First-principles data

## the gas-phase reaction Mg(acac)2(NMe3) → Mg(acac)2 + NMe3, acac: acetylacetonato
a collision-limit estimate on r2SCAN-D4//PBE0-D3(BJ) results
remark: not checked against measurements
log₁₀ of the upper-bound high-pressure-limit rate coefficient in s⁻¹ at 200 °C: 11.0
log₁₀ of the upper-bound high-pressure-limit rate coefficient in s⁻¹ at 300 °C: 12.3

## gas-phase ion-pair formation e⁻ + AlMe2(OtBu) → AlMe(OtBu)⁺ + CH3⁻ + e⁻
PBE0-D3(BJ)//ωB97X-D3(BJ) results
remark: not checked against measurements
thermodynamic threshold (T = 0 K): 9.71 eV

## amorphous mixed oxide of indium, gallium and zinc in the atomic proportions 1:1:4, O atom (bonded to 2 In, 1 Ga and 1 Zn; 2.72 Å from the defect) at an O vacancy (charge +2; the missing O was bonded to 1 In, 1 Ga and 1 Zn; nearest metals In at 2.3 Å, Zn at 2.5 Å, Ga at 2.7 Å, In at 3.4 Å and In at 3.5 Å)
HSE06 on r2SCAN geometries results
remark: such values missed their lab check; a learned potential made the glass
oxygen-17 quadrupolar coupling C_Q: 3.00 MHz

## the aqueous cleavage of the Ga-As bond of Ga(OH)2(H2O)-AsH2 (a cluster model of GaAs) by H3PO4, 4 further explicit waters, etchant at 1 mol/L, a path on which the metal first binds the new group
ωB97M-V/SMD//B3LYP-D4 results
remark: this method missed its lab check; includes the metal's uptake of water; the metal may hold too few waters
ΔG(separated reactants → product complex) at 25 °C: -12.5 kJ/mol

## low-density amorphous structure of InGaZnO₄ at 5.53 grams per cubic centimetre, Zn atom (neighbours O at 1.89, 2.16, 2.19 and 2.29 Å; H at 1.63 Å; nearest metal In at 2.92 Å; 1.63 Å from the defect) at interstitial H (charge -1; as H on metal; nearest metals Zn at 1.6 Å, In at 2.0 Å, Zn at 3.2 Å, Zn at 3.3 Å and In at 3.7 Å)
r2SCAN results
remark: not checked against measurements; a learned potential made the glass; usually not the lowest form at this charge; without the cell's charged background, about 0.2 eV higher per unit of positive charge; with the core hole its sign may differ
Zn 1s BE shift (initial state only) vs. mean Zn BE of the defect-free film: 0.32 eV
initial-state Zn 1s core-level binding energy shift relative to the same atom in the defect-free structure: 0.09 eV

## gaseous NHSiMe3, name: trimethylsilylaminyl radical
ωB97M-V without VV10//ωB97X-D3(BJ) results
dipole moment: 1.77 D

## removal of the CH₃C(O)CHC(CH₂)O ligand from adsorbed Rh(CH₃C(O)CHC(CH₂)O) on Rh(111) to form Rh* + CH₃C(O)CHC(CH₂)O*
RPBE//rev-vdW-DF2 results
transition-state energy relative to the adsorbed reactant: 0.77 eV

## polar orthorhombic (Pca21) HfO2 with Zr on 25% of the cation sites, stress-free, one quasi-random Hf24Zr8O64 cell, uniform polarization reversal with the polar and spacer layers swapping roles
r2SCAN+rVV10 results
remark: this method missed its lab check; another path to the same state is lower; real films switch at far lower fields
intrinsic E_c from the steepest slope of the path (forward): 17.4 MV/cm
ideal coercive field from the steepest point of the switching energy profile, backward: 17.3 MV/cm

## B replacing Si at the (112)[11̄0] STGB in C11b WSi₂, 0.82 nm² per solute atom
r2SCAN results
remark: not checked against measurements
Rice-Wang strengthening energy per solute atom (positive = strengthening, negative = embrittling), solute in its most stable site on either fracture surface: 1.21 eV
change in work of separation per area, solute in the most favourable surface site on either side of the fracture: 0.24 J m-2
solute segregation energy to the free surface of WSi₂, substitutional bulk reference, most favourable site on either fracture surface (negative favours segregation): -0.29 eV

## gas-phase dipolar dissociation e⁻ + OAc → CO₂⁻ + CH₃⁺ + e⁻, parent molecule: the neutral radical of the acetato ligand
CCSD(T)//ωB97X-D3(BJ) results
remark: not checked against measurements
thermodynamic threshold (T = 0 K): 9.68 eV

## wurtzite AlN with 16.7% La on the cation sublattice, stress-free, one Al₄₀La₈N₄₈ SQS, homogeneous ferroelectric reversal along the path through the layered-hexagonal nonpolar reference
r2SCAN results
remark: not checked against measurements
energy barrier to polarisation reversal, ΔE_b: 337.3 meV per formula unit
E_reversed − E_initial (dopants fixed in place): 11.1 meV per formula unit
half the switched polarization along c: 121.9 μC cm⁻²

## organosilicate glass (SiCOH) with two methyl groups to three Si (modelled as Si27C18O45H54), reaction Si-CH3 + HF → Si-F + CH4 of one molecule with one Si-CH3 bond, at one 1.83 Å bond picked for a low transition state, with the attacked Si bonded to 3 O and 1 C, and the leaving C to 3 H and 1 Si at angles of 109°, 110° and 113° to the bond
rev-vdW-DF2 on r2SCAN+rVV10 geometries results
remark: the same calculation in r2SCAN+rVV10 missed its lab check on reaction energies; the glass is a bond-switching model
E_products − E_reactants (free molecule and empty glass as reactants, byproduct removed to the gas phase): -1.43 eV

## gaseous MoH(cyclo[CH2CHCHCHCHCHCH])(OSiF(OSiH3)2)(CO)2
ωB97X-D3(BJ) results
remark: a species has a lower, rearranged form
dipole moment: 5.06 D

## Si(111), with one H on each top Si atom, then modified (added H: 10.4 per nm²), recoil ejection of SiH2 from the surface, recoil group: whole SiH₂, direction: outward normal, Si-Si bonds to surface: 2, depth of group's Si below highest atom: 1.48 Å, cell: 1.15 nm², temperature: 0 K
r2SCAN results
mean length of its Si-Si bonds to the surface (before the kick): 2.34 Å
mean Si-H bond length within the group (before the kick): 1.49 Å
summed Bader atomic charges of the moiety before the momentum kick: 0.12 e

## gas-phase reaction AlEt3 + H2S → AlEt2(SH) + C2H6
ωB97M(2)//PBE0-D3(BJ) results
remark: not checked against measurements; the barrier from the reactants' complex may be much higher
Δ‡H (one step, 298 K, from separated reactants): 15.1 kJ/mol

## intermediate of the gas-phase reaction HfCpCl3 + HOSiH2OSiH2OH → Hf(OSiH2OSiH2OH)Cl3 + CpH, singlet, whose only reacting bonds are the old Hf-C and the old H-O and the new Hf-O and the new H-C; path: direct proton transfer from the second OH; second reactant: a molecular model of a pair of neighbouring silanols; surface modeled: silica
ωB97M-V//ωB97X-D3(BJ) results
remark: not checked against measurements
enthalpy relative to the separated reactants at 298 K: -81.3 kJ/mol

## SiI₂ adsorbed on RhSi(011) (MnP type, b < a < c setting) with Si termination
r2SCAN+rVV10//rev-vdW-DF2 results
remark: the same calculation in rev-vdW-DF2 missed its lab check; some starts fell apart, so it may be short-lived
adsorption energy E_ads (negative = bound): -3.38 eV
ΔE_f (vs. HI(g), SiH₄(g), H₂(g)): -3.20 eV

## c-BP, Cr replacing B, charge state +1, 2 unpaired electrons, free-carrier scattering neglected, defect concentration 1 × 10²⁰ cm⁻³
PBEsol (partly with r2SCAN force constants) + T-matrix and Boltzmann transport results
remark: the same calculation in r2SCAN missed its lab check on dopants that give free carriers; leaves out scattering by the defect's spin or reorientation; from a small supercell, whose images affect the defect strongly
lattice thermal conductivity at 300 K with defect scattering from the mass difference only: 219 W/m-K
lattice thermal conductivity κ_L at 300 K including only the force-constant perturbation of the defect: 177 W/m-K

## acac* + NH₃* → Hacac* + NH₂* on Ir(211), Hacac: acetylacetone (enol), acac: acetylacetonate
harmonic transition-state theory on RPBE//rev-vdW-DF2 results
remark: the barrier may be too low, as DFT didn't follow the whole path
lg(k_f/s⁻¹) at 200 °C, site-normalised, unit coverages: 1.6
lg(k_f/s⁻¹) at 300 °C, site-normalised, unit coverages: 3.5
lg(k_f/s⁻¹) at 400 °C, site-normalised, unit coverages: 4.9
log10(k_rev/s⁻¹) at 300 °C, per site at unit coverages: 5.9

## heterophase boundary joining fcc Cu(111) to C40-structured TaSi₂(0001), stack order bottom → top, 13:4 coincidence-lattice match, strained by at most 2.4%, twist angle 14° between consecutive crystals' close-packed rows
r2SCAN + Landauer transport results
remark: this method missed its lab check on sharp joins of pure metals; an idealized interface
AR: 3.17 fΩ m²
R̄ (incident from bottom Cu): 81.9 %
R̄ for electrons incident from the upper TaSi₂: 45.7 %
Landauer G/A: 0.2012 ×10¹⁵ S/m²

## (2×1) oxygen-covered W(110) surface (½ ML in threefold sites), reaction SiMe3(NMe2) → C5H14NSi* + H* (by C-H scission, on the surface's metal atoms; SiMe3(NMe2) = (dimethylamino)trimethylsilane), 1.13 nm² periodic slab model
rev-vdW-DF2//r2SCAN+rVV10 results
remark: r2SCAN+rVV10 missed its lab check on barriers; a lower path may exist
E_a from the adsorbed state: 0.31 eV
TS energy relative to separated reactants: -0.40 eV

## gaseous In(NH2), name: amidoindium
B2GP-PLYP-D3(BJ)//ωB97X-D3(BJ) results
remark: not checked against measurements
vertical IP: 8.59 eV
adiabatic ionization energy (AIE): 7.86 eV

## the gas-phase dissociative ionization e⁻ + ZnMe(iPr) → Zn(iPr) + CH3⁺ + 2 e⁻
ωB97M-V//ωB97X-D3(BJ) results
remark: not checked against measurements
thermodynamic threshold (T = 0 K): 12.77 eV

## Zn/Ta co-doped zinc-blende GaN (4.17% Zn and 2.08% Ta, as fractions of cation sites), fully relaxed, single Ga₄₅Zn₂TaN₄₈ SQS
r2SCAN results
remark: not checked against measurements
lattice parameter a: 4.512 Å

## isolated Ca⁰–Re⁰ atom pair, b = 0 trajectory on the lowest electronic state found, as a function of relative translational energy
scalar-relativistic LDA results
remark: not checked against measurements; lacks spin-orbit coupling, which matters here
apsis of the collision at 1 eV: 1.793 Å
apsis of the collision at 3 eV: 1.689 Å
apsis of the collision at 10 eV: 1.513 Å
apsis of the collision at 30 eV: 1.314 Å
apsis of the collision at 100 eV: 1.063 Å

## (210) AlNi surface (Pm3̄m), outer planes as cut: Ni/Al/Ni/Al at depths of 0.0/0.6/1.3/1.9 Å
r2SCAN+rVV10//rev-vdW-DF2 results
remark: not checked against measurements
electron work function: 4.6 eV
measured: AlNi (Pm-3m): work function 4.8 eV (single crystal, (110) face)

## pristine Ru(0001), reaction Ru(tmm)(CO)3 → C7H5O3Ru* + H* (by C-H scission; Ru(tmm)(CO)3 = tricarbonyl(trimethylenemethane)ruthenium) at a full inhibitor layer of C6H6 (bound by C6H6 → C6H6*; 2.5 per nm²), 1.57 nm² periodic slab model
rev-vdW-DF2//r2SCAN+rVV10 results
remark: not checked against measurements; includes a rearrangement of the surface; the inhibitors move aside, over an unknown barrier
reaction energy before product desorption, relative to the separated reactants: -1.91 eV

## gaseous V(O)Me⁺, cation of: methyloxovanadium
ωB97M-V//ωB97X-D3(BJ) results
spin degeneracy of the electronic ground state: 2

## a-Al₂O₃ with an OH site density of 7.2 sites/nm², Mo(CO)6 adsorbed on a full inhibitor layer of benzenethiol (bound by PhSH + OH* → C6H5S* + H2O; 2.7 per nm²), 1.11 nm² periodic slab model
r2SCAN+rVV10 results
remark: not checked against measurements; one patch of a glass that a learned potential made; the slab has a lower form
non-dissociative adsorption energy (negative if bound): -0.87 eV

## isolated Mg⁰–Fe⁰ atom pair, spin treatment: unrestricted, state: lowest found
scalar-relativistic Hartree-Fock results
remark: unlike r2SCAN's
net unpaired electron count at an internuclear distance of 0.8 Å: 2
net unpaired electron count at an internuclear distance of 0.9 Å: 2
net unpaired electron count at an internuclear distance of 1.2 Å: 4
net unpaired electron count at an internuclear distance of 1.3 Å: 4
net unpaired electron count at an internuclear distance of 1.4 Å: 4
net unpaired electron count at an internuclear distance of 2 Å: 6

## P substituting for Co at the coincidence interface of Si-terminated CoSi2(111) with Ru(0001), one solute atom per 0.86 nm², matched at 7:13 surface cells, rotated by 5.2°, Ru strained by 2% and 2%
r2SCAN results
remark: this method missed its lab check; an idealized interface, with no sites tried inside the Ru; the conductor would break within itself first
ΔW_sep per solute atom (Rice-Wang), solute on the Ru fracture surface, negative for embrittlement: -1.46 eV
solute-induced change in work of separation, with the solute on the Ru side after fracture: -0.27 J m-2

## bond cleavage in isolated BrCl⁻ to give Br + Cl⁻
ωB97M-V//ωB97X-D3(BJ) results
remark: not checked against measurements
dissociation energy D_0: 1.11 eV